Computed values

At the DFT-HSE06 level, the (110) surface of In$_2$Ti$_2$O$_7$ (C2/m) (film thickness 10.4 Å) shows a calculated band gap E$_g$ of 4.53 eV.
According to DFT-r2SCAN, Co2CuAl3 (P4/mmm) has a calculated band gap E$_g$ of 0.00 eV.
According to DFT-HSE06, the (110) surface of PtPd$_4$Ni$_4$ (I4/mmm) (film thickness 11.3 Å) (remark: doubtful: it includes the strain energy of another functional's geometry) has a specific surface energy of 1.13 J m⁻².
According to DFT (LDA), silver aluminium sulfide (R-3m) has a calculated maximum bandgap in the neighbourhood of the Fermi energy of 1.569 eV and a calculated highest occupied to lowest unoccupied eigenvalue gap of 1.569 eV. Experiment gives AgAlS2 (I-42d) a band gap of 3.13 eV (single crystal, room-temperature gap).
At the DFT-HSE06 level, a lanthanum-on-strontium substitution in SrGeOSe$_2$ (P2$_1$2$_1$2$_1$) (substituted fraction x = 1/8) shows an a of 4.719 Å, a unit-cell parameter b of 8.372 Å, a c lattice constant of 12.69 Å, an avg. dopant–NN distance of 2.408 Å and a lattice volume change on a per-atom basis of -1.494 %.
According to DFT (LDA), a 2D slab of Sr$_2$FeO$_3$Br (P4/nmm) (thickness 1 layer) has a density of states within about 0.2 eV of the Fermi energy of 0.368 states/eV per atom, a spin polarisation in the vicinity of the Fermi level of -75.08 % and a maximum atom-resolved spin moment of 3.452 Bohr magnetons.
According to MS1, La8Sb5S3 (R-3m) has a density of states within about 0.4 eV of the Fermi energy of 0.369 states/eV per atom.
At the SG4 level, Ba$_6$Au$_3$Cu$_9$Zn$_2$As$_{10}$ (C2) (close dopant pair) (remark: doubtful: it includes the strain energy of another functional's geometry) shows a pair binding energy (negative = bound) of -0.054 eV.
At the DFT-HSE06 level, Y substituting for Sr in SrCa7 (Fm-3m) (1 in 4) (remark: doubtful: it includes the strain energy of another functional's geometry) shows a substitution energy of 0.36 eV.
At the DFT-HSE06 level, the (110) surface of Sc$_3$Ru$_2$Cu (P4/mmm) (film thickness 6.8 Å) (remark: doubtful: it includes the strain energy of another functional's geometry) shows a specific surface energy of 1.98 J m⁻².
According to B3PW91, TaNbSbO$_7$F (Amm2) (remark: doubtful: it includes the strain energy of another functional's geometry) has a ΔE$_{mix}$ vs. Cmmm Nb$_2$SbO$_7$F and Cmmm Ta$_2$SbO$_7$F of 0.050 meV/atom.
According to DFT-r2SCAN, a neutral vacancy on the zinc sublattice in Ca$_2$Rh$_3$Zn (R-3m) (24 atoms per supercell) has a density of states within about 0.4 eV of the Fermi energy of 0.896 states/eV per atom.
According to DFT-PBEsol, a (100) surface slab of YbRu$_2$Si$_2$ (~8 Å thick, outermost Ru replaced by Fe) has a WF of 4.17 eV.
At the DFT-r2SCAN level, LaRuSn$_3$ (I4mm) shows an a of 4.765 Å and a c lattice constant of 11.08 Å.
At the SCAN+rVV10 level, a neutral P vacancy (site 6 of 6) in GaB2P3 (P3m1) (48-atom cell, from the pure elements) (remark: doubtful: it includes the strain energy of another functional's geometry) shows an E$_f$ of 4.85 eV.
At the r2SCAN+D3(BJ) level, a sheet of 1T-PdSe2 (P-3m1) (1 layer) shows a formation energy from the elements of -0.18 eV/atom.
At the PET-OMAD-S (machine-learned potential) level, Ti$_5$In$_2$As (Fmmm) shows a V/N of 16.9 A^3/atom.
According to SevenNet-l3i5 (machine-learned potential), a neutral carbon interstitial defect in Nb$_8$Rh (I4/mmm) (27-atom supercell, Rh-rich conditions) has an E$_f$ of -0.19 eV.
At the DFT-HSE06 level, the (010) surface of Ba$_2$SrPd (Immm) (film thickness 9.1 Å) shows a density of states within about 0.2 eV of the Fermi energy of 0.942 states/eV per atom.
According to DFT (LDA), the (11-20) surface of Cd2HgSSe2 (P3m1) (6.4 Å film) has a specific surface energy of 0.43 J m⁻².
At the DFT-PBEsol level, a chlorine-on-sulfur substitution (site 4 of 4) in MgZn$_2$S$_2$Se (P3m1) (substituted fraction x = 1/16) (remark: doubtful) shows a net μ$_{spin}$ per cell of 0.439 Bohr magnetons and a maximum atom-resolved spin moment of 0.021 Bohr magnetons.
According to DFT-PBEsol, the (10-11) surface of FeRh$_4$Si$_2$ (R-3m) (film thickness 3.5 Å) (remark: doubtful) has a spin polarisation in the vicinity of the Fermi level of -29.34 %.
According to DFT-r2SCAN, the (111) surface of Ca$_8$Rh (Fm-3m) (film thickness 6.4 Å) (remark: doubtful) has a density of states within about 0.2 eV of the Fermi energy of 0.862 states/eV per atom.
At the DFT-r2SCAN level, a neutral sulfur-on-gold antisite defect in NaAuS$_2$O$_8$ (P2$_1$/c) (48 atoms per supercell) shows a calculated maximum bandgap in the neighbourhood of the Fermi energy of 2.492 eV and a calculated highest occupied to lowest unoccupied eigenvalue gap of 1.341 eV.
According to PET-MAD-S 1.6 (machine-learned potential), Hf$_2$TiRh$_3$ (P4/mmm) has a V/N of 16.4 A^3/atom.
According to DFT-HSE06, the (010) surface of Zr$_2$TiN$_2$ (C2/m) (film thickness 4.6 Å) has a calculated band gap E$_g$ of 0.00 eV.
At the DFT-PBEsol level, the (11-20) surface of BaCeN$_2$ (P6$_3$/mmc) (film thickness 7.3 Å) shows a conduction band minimum below the vacuum level of 1.19 eV.
According to HSEsol, Mg substituting for Li in LiSr3TaO6 (R-3c) (1 in 4) has a calculated maximum bandgap in the neighbourhood of the Fermi energy of 5.196 eV and a calculated highest occupied to lowest unoccupied eigenvalue gap of 0.000 eV.
According to DFT-r2SCAN, a neutral oxygen interstitial defect in HfIrRh$_2$ (P4/mmm) (32 atoms per supercell) has a maximum change in position of a host atom of 0.151 Å.
At the DFT-HSE06 level, Sc$_2$Co$_3$Al (P6$_3$/mmc) (remark: doubtful: it includes the strain energy of another functional's geometry) shows a formation energy from the elements of -0.08 eV/atom.
According to DFT-HSE06, a neutral oxygen interstitial defect in HfTaNbC$_3$ (P3m1) (48-site supercell, all Δμ = 0 relative to the elemental phases) (remark: doubtful: it includes the strain energy of another functional's geometry) has an E$_f$ of 0.85 eV.
According to DFT-HSE06, the (001) surface of Ca$_2$RhF$_8$ (C2/m) (film thickness 4.2 Å) has an average nearest-neighbour interatomic distance of 1.988 Å, a z$_{max}$ − z$_{min}$ of the slab's atomic positions of 3.154 Å and a minimum distance between any two atoms of 1.875 Å.